According to PBEsol, tetragonal Ni3PtCo [No. 107] has a unit-cell parameter a of 2.577 Å and a c-axis lattice parameter of 17.30 Å. At the r²SCAN level, tetragonal Zr2Ge [No. 139] shows a unit-cell parameter a of 3.938 Å, a c-axis lattice parameter of 15.47 Å, a ρ of 7.060 g/cm3, a ⟨dNN⟩ of 2.795 Å and a minimum nearest-neighbour distance of 2.785 Å. At the r²SCAN level, magnesium substituting for copper in rhombohedral Cu3YSe3 [No. 148] (substituted fraction x = 1/12) shows a unit-cell parameter a of 6.967 Å, a c-axis lattice parameter of 20.06 Å, a mean dopant-site bond length (CN = 7) of 2.714 Å and a relative change in volume per atom of 2.002 %. According to PBEsol, B substituting for C (next to 1 Cr and 5 Ti) in CrTi3C2N2 [P4mm] (1 in 8) has a unit-cell parameter a of 2.993 Å, a c-axis lattice parameter of 8.413 Å, a mean dopant-site bond length (CN = 6) of 2.134 Å and a relative change in volume per atom of 0.630 %. According to r²SCAN, germanium substituting for lithium (site 1 of 3) in rhombohedral TaLi7O6 [No. 146] (substituted fraction x = 1/14) has a unit-cell parameter a of 5.612 Å, a c-axis lattice parameter of 14.88 Å, a mean dopant-site bond length (CN = 3) of 1.975 Å and a relative change in volume per atom of 5.862 %. According to r²SCAN, rhombohedral Co3Mn4 [No. 148] has a unit-cell parameter a of 10.76 Å and a c-axis lattice parameter of 5.007 Å. At the r²SCAN level, Y substituting for Sr in SrHfO3 [Pnma] (1 in 8) shows a unit-cell parameter a of 5.795 Å, a b-axis length of 8.145 Å, a c-axis lattice parameter of 5.729 Å, a mean dopant-site bond length (CN = 8) of 2.528 Å and a relative change in volume per atom of -0.956 %. At the PBEsol level, cubic Pd7Rh [No. 225] shows a unit-cell parameter a of 7.727 Å. At the r²SCAN level, tetragonal Cu5Pd2Rh [No. 139] shows a unit-cell parameter a of 3.847 Å and a c-axis lattice parameter of 13.76 Å. At the r²SCAN level, SrPdPb3 [Fmm2] (remark: doubtful: the k-mesh, or the interpolation on it, may be too coarse) shows a unit-cell parameter a of 7.099 Å, a b-axis length of 7.133 Å and a c-axis lattice parameter of 11.56 Å. According to r²SCAN, ZrPtAl [P-62c] has a unit-cell parameter a of 7.124 Å and a c-axis lattice parameter of 7.258 Å. At the r²SCAN level, silver substituting for copper in rhombohedral CuPd6Ba2P [No. 166] (substituted fraction x = 1/4) shows a unit-cell parameter a of 6.888 Å, a c-axis lattice parameter of 15.27 Å, a mean dopant-site bond length (CN = 6) of 2.587 Å and a relative change in volume per atom of 1.582 %. At the r²SCAN+D3(BJ) level, tellurium substituting for selenium in beta-gallium(II) selenide (substituted fraction x = 1/16) shows a unit-cell parameter a of 3.773 Å, a c-axis lattice parameter of 16.22 Å, a mean dopant-site bond length (CN = 3) of 2.609 Å and a relative change in volume per atom of 1.673 %. At the r²SCAN level, gold substituting for palladium in tetragonal PdIrHf4 [No. 124] (substituted fraction x = 1/4) shows a unit-cell parameter a of 6.519 Å, a c-axis lattice parameter of 5.561 Å, a mean dopant-site bond length (CN = 10) of 2.856 Å and a relative change in volume per atom of 0.518 %. According to r²SCAN, palladium substituting for silicon in FeSi-type ruthenium monosilicide [No. 198] (6.25% Pd doping) has a unit-cell parameter a of 4.717 Å, a mean dopant-site bond length (CN = 13) of 2.724 Å and a relative change in volume per atom of 0.800 %. According to r²SCAN, Mn substituting for Ti in TiTa2W5 [I4/mmm] (1 in 4) has a unit-cell parameter a of 6.367 Å, a c-axis lattice parameter of 6.376 Å, a mean dopant-site bond length (CN = 8) of 2.707 Å and a relative change in volume per atom of -0.912 %. According to r²SCAN, indium substituting for germanium in trigonal Co4Fe3Ge2 [No. 164] (substituted fraction x = 1/8) has a unit-cell parameter a of 4.039 Å, a c-axis lattice parameter of 7.523 Å, a mean dopant-site bond length (CN = 8) of 2.570 Å and a relative change in volume per atom of 1.683 %. According to r²SCAN, tetragonal Mo3Nb2Hf [No. 123] has a unit-cell parameter a of 3.236 Å and a c-axis lattice parameter of 9.823 Å. At the r²SCAN+rVV10 level, trigonal ReLi2Br6 [No. 162] (remark: not the ground state) shows a unit-cell parameter a of 6.541 Å, a c-axis lattice parameter of 6.221 Å, a ρ of 4.895 g/cm3, a ⟨dNN⟩ of 2.560 Å and an average interlayer distance d of 6.221 Å. At the PBEsol level, monoclinic InAuSSe [No. 8] shows a unit-cell parameter a of 7.359 Å, a b-axis length of 4.245 Å, a c-axis lattice parameter of 7.075 Å, a ρ of 6.777 g/cm3, a ⟨dNN⟩ of 2.533 Å and a Se–neighbour distance averaged over the 4 closest atoms of 2.502 Å. According to r²SCAN, nickel substituting for aluminum (6-fold site) in sillimanite (Al2SiO5) [No. 62] (substituted fraction x = 1/8) has a unit-cell parameter a of 7.717 Å, a b-axis length of 5.800 Å, a c-axis lattice parameter of 7.514 Å, a mean dopant-site bond length (CN = 6) of 1.983 Å and a relative change in volume per atom of 1.246 %. According to r²SCAN, D019 Fe3Sn [P63/mmc] has a unit-cell parameter a of 5.484 Å and a c-axis lattice parameter of 4.349 Å. In experiments on it, a = 5.458, c = 4.361 Å (Ni3Sn type (D0_19), X-ray diffraction). At the r²SCAN level, rhombohedral RhHgF6 [No. 148] shows a unit-cell parameter a of 5.146 Å and a c-axis lattice parameter of 14.64 Å. Experiment gives it a = 5.133 Å (LiSbF6 type). At the PBEsol level, orthorhombic ZnPtCe [No. 62] shows a unit-cell parameter a of 6.778 Å, a b-axis length of 4.318 Å, a c-axis lattice parameter of 7.941 Å, a ρ of 11.45 g/cm3, a ⟨dNN⟩ of 2.723 Å and a minimum nearest-neighbour distance of 2.651 Å. Experiment gives it a = 7.069, b = 4.351, c = 8.097 Å (X-ray diffraction, on the paper's own axes).